{"compound": "gallium telluride", "system": "free-standing 2D crystal, both in-plane lattice constants changed by -1%", "method": "DFT-LDA", "E_vac − E_VBM [eV]": 5.48}
{"compound": "AuBe5-type HfNi5", "system": "at p = 10 GPa", "method": "GGA-PBE", "magnetic moment [Bohr magnetons per atom]": 0.05}
{"compound": "NbW2", "space_group": "Fmmm", "method": "GGA-PBEsol", "atomic volume [Å^3/atom]": 16.2}
{"compound": "Bi4AsO4Br", "space_group": "C2/m", "system": "-3% uniaxial deformation along [100]", "method": "GGA-PBE", "E_strain [meV atom⁻¹]": 5.158, "applied uniaxial stress (σ > 0 for tension) [GPa]": -2.680}
{"compound": "thallium indium disulfide-II", "space_group": "R-3m", "method": "DFT-LDA", "remark": "without LO-TO splitting", "ω_max(Γ) [cm^-1]": 275}
{"compound": "GaAl3N4", "space_group": "P3m1", "system": "on the lattice of InAl3N4", "method": "GW (G₀W₀@PBEsol)", "calculated E_g^dir [eV]": 3.806, "measured": "Al0.75Ga0.25N (alloy, wurtzite, P63mc): band gap = 5.25 eV (film, 300 K, deep-UV photoluminescence)"}
{"compound": "W3TaSe3Te5", "space_group": "Pm", "method": "DFT-LDA", "density of states within about 0.4 eV of the Fermi energy [states/eV per atom]": 0.336}
{"compound": "SbB3N4", "space_group": "Pmm2", "method": "GFN1-xTB (tight binding)", "wavenumber of the lowest-lying optical phonon at the Brillouin zone centre (negative if imaginary) [cm^-1]": -128.2}
{"compound": "Al2PSb", "space_group": "R3m", "method": "HSE06@PBE", "calculated band gap [eV]": 0.98}
{"compound": "WRuO4", "space_group": "Cmmm", "system": "+2.4% biaxial strain in the (001) plane, other dimensions held", "method": "PET-MAD-S 1.6 (machine-learned potential)", "E_strain [meV atom⁻¹]": 19.62, "mean in-plane normal stress in the tension-positive convention [GPa]": 11.34}
{"compound": "LiBiSe2", "space_group": "R-3m", "method": "vdW-DF-cx", "enthalpy of formation [eV atom⁻¹]": -0.80}
{"compound": "In2SeS", "system": "sheet", "method": "DFT-LDA", "remark": "doubtful", "E_vac − E_VBM [eV]": 6.29}
{"compound": "Mn2AsCl", "space_group": "P4mm", "method": "rev-vdW-DF2", "remark": "not the ground state", "atomic volume [Å^3/atom]": 17.6}
{"compound": "CoPt2Ni", "space_group": "I-4m2", "method": "GGA-PBEsol", "atomic volume [Å^3/atom]": 12.9}
{"compound": "GeSiO4", "space_group": "P-42_1m", "method": "GGA-PBE", "remark": "without LO-TO splitting", "ω_max(Γ) [cm^-1]": 847}
{"compound": "RuAg", "space_group": "Cmmm", "system": "at p = 6 GPa", "method": "GGA-PBEsol", "longest Ru bond length in the first coordination shell [angstrom]": 2.740, "relative volume change [%]": -2.849}
{"compound": "ReO3-type tungsten trioxide", "system": "-2% uniaxial deformation along [110]", "method": "GGA-PBE", "wavenumber of the lowest-lying optical phonon at the Brillouin zone centre (negative if imaginary) [cm^-1]": -313.2}
{"compound": "Mg3Zn3S5Te", "space_group": "P3m1", "method": "GLLB-SC", "electron effective mass [m0]": 0.24}
{"compound": "PbZnSe2", "space_group": "R-3m", "method": "AM05", "atomic volume [Å^3/atom]": 23.6}
{"compound": "ScYTa2O8", "space_group": "C2", "method": "MACE-MPA-0 (machine-learned potential)", "atomic volume [Å^3/atom]": 12.0}
{"compound": "GaB3N2P2", "space_group": "Pmm2", "method": "PET-OMat-S (machine-learned potential)", "remark": "doubtful: it includes the strain energy of another functional's geometry", "enthalpy of formation [eV atom⁻¹]": -0.06}
{"compound": "SnPtTe4", "space_group": "P-3m1", "method": "r2SCAN+rVV10", "remark": "doubtful: it includes the strain energy of another functional's geometry", "enthalpy of formation [eV atom⁻¹]": -0.29}
{"compound": "HfSi5N8", "space_group": "R-3m", "method": "GGA-PBEsol", "calculated band gap [eV]": 1.82}
{"compound": "CoNiAl2", "space_group": "Pm", "method": "PET-OMat-S (machine-learned potential)", "enthalpy of formation [eV atom⁻¹]": -0.33}